siderite (FeCO3) (R-3c) by r2SCAN0 => bulk modulus 130 GPa [lab value: bulk modulus 117 GPa (siderite, 300 K)]
dolomite C2CaMgO6 (R-3, no. 148) by vdW-DF3-opt2 => a 4.822 Å, lattice constant c 15.861 Å [lab value: a = 4.804, c = 16.006 Å (dolomite, ordered, untreated)]
dolerophanite (Cu2O5S) by MS2 => site-resolved spin magnetic moment of Cu 0.68 Bohr magnetons [lab value: ordered moment 0.86 μB (monoclinic dolerophanite, for Cu, 1.5 K, neutron powder diffraction)]
GdIn3 (Pm-3m) by PBE+D3 => average volume per atom 24.3 Å^3/atom
Bi2Br9Cs3 (P-3m1, no. 164) by r2SCANh => calculated E_g 3.38 eV [lab value: band gap 2.5 eV]
K2SO4 (Pnma) by BLYP (remark: without LO-TO splitting) => maximum zone-center phonon frequency (no LO-TO splitting) 1087 cm^-1 [lab value: highest zone-centre phonon 1146 cm⁻¹ (powder, Raman)]
pyrochlore KO6Os2 by B3LYP (remark: in its own antiferromagnetic order) => magnetic moment per atom 0.00 μ_B/atom
dhcp La (P63/mmc, no. 194) by MS2 => site-resolved spin magnetic moment of La 0.00 Bohr magnetons